Simulation summary

[PET-OMat-S (machine-learned potential)] K2PtI6 (Fm-3m): mean atomic volume = 41 Å³/atom [lab value: K2PtI6 (P4/mnc): volume = 37.90 Å³/atom (diffraction)]
[DFT (LDA)] A15 V3Pb (Pm-3n), +0.8% uniaxial strain along [111]: mean atomic volume = 15 Å³/atom [lab value: unstrained V3Pb (Pm-3n): volume = 15.04 Å³/atom (diffraction)]